Computed values

Q: What does DFT-HSE06 give for a neutral Mg interstitial in Mg2Cd3ZnSe6 (Cm) (36-atom cell)?
A: The calculated width of the largest electronic gap close to E_F is 0.887 eV and the calculated E_LUMO − E_HOMO is 0.525 eV.

Task: estimate the DFT-r2SCAN result for GaAl₃PSb₃(112̄0) (R3m) (8.5 Å thick film).
Answer: surface energy per unit area 0.57 J m-2

Task: estimate the PET-OMat-S (machine-learned potential) result for Na₄Cd₄P₂BiSb (Pm).
Answer: bulk modulus B_0 35 GPa

Task: estimate the EV93 result for a neutral tellurium vacancy defect in MgZnSeTe (R3m) (simulation box of 28 atoms).
Answer: calculated width of the largest electronic gap close to E_F 1.093 eV and calculated E_LUMO − E_HOMO 1.093 eV

Q: What does r2SCAN+rVV10 give for Fe substituting for In (next to 2 P and 2 Sb) in In4P3Sb (Pmm2) (1 in 16)?
A: The substitution energy E_sub is 1.29 eV.

Task: estimate the HISS+SOC result for antimony on the tantalum site in LaTa₄O₁₂ (Im3̄m) (substituted fraction x = 1/8).
Answer: electronic density of states near the Fermi level (within about 0.4 eV) 0.270 states/eV per atom

Q: What does DFT-r2SCAN give for CsGeTaS₅(010) (P1̄) (13.2 Å thick film)?
A: The electron affinity χ is 3.78 eV.

Task: estimate the DFT (LDA) result for bromine on the sulfur site (site 1 of 2) in SnPtS₂Te₂ (P3m1) (substituted fraction x = 1/8).
Answer: electronic density of states near the Fermi level (within about 0.4 eV) 0.385 states/eV per atom

Q: What does DFT-PBEsol give for BaCuGa₂(110) (Cmcm) (7.8 Å thick film)?
A: The average nearest-neighbor distance ⟨d_NN⟩ is 2.647 Å, the height difference between the highest and lowest nuclei in the film is 6.102 Å and the min. internuclear distance is 2.411 Å.

Q: What does DFT-PBEsol give for ScMn₃S₄ (Pm3̄m) (remark: not the ground state)?
A: The formation energy per atom is -0.86 eV atom⁻¹.

Experimentally, Ba2BiTaO6 (R-3) has a band gap of 3.2 eV (film, 40 nm, optical absorption).
Q: What does r2SCAN-L give for lutetium on the barium site in monoclinic Ba₂BiTaO₆ (substituted fraction x = 1/6)?
A: The calculated width of the largest electronic gap close to E_F is 1.602 eV and the calculated E_LUMO − E_HOMO is 0.000 eV.

Q: What does SCAN give for rutile plumbic oxide(001) (3.4 Å thick film)?
A: The electron affinity χ is 6.82 eV.

Q: What does DFT (LDA) give for GaAl₄P₂As₃(100) (I4̄m2) (7.9 Å thick film)?
A: The electron affinity χ is 4.47 eV.

Q: What does DFT (LDA) give for VMn₂As (Fm3̄m)?
A: The electronic density of states near the Fermi level (within about 0.4 eV) is 0.589 states/eV per atom.

Q: What does r2SCAN+rVV10 give for a neutral Se-on-Te antisite (site 7 of 7) in WV3SeTe7 (R3m) (36-atom cell, from the pure elements)?
A: The E_f is -0.64 eV.

Q: What does r2SCAN+SOC give for Sr₅Ga₂ (C2/c)?
A: The electronic density of states near the Fermi level (within about 0.4 eV) is 0.955 states/eV per atom.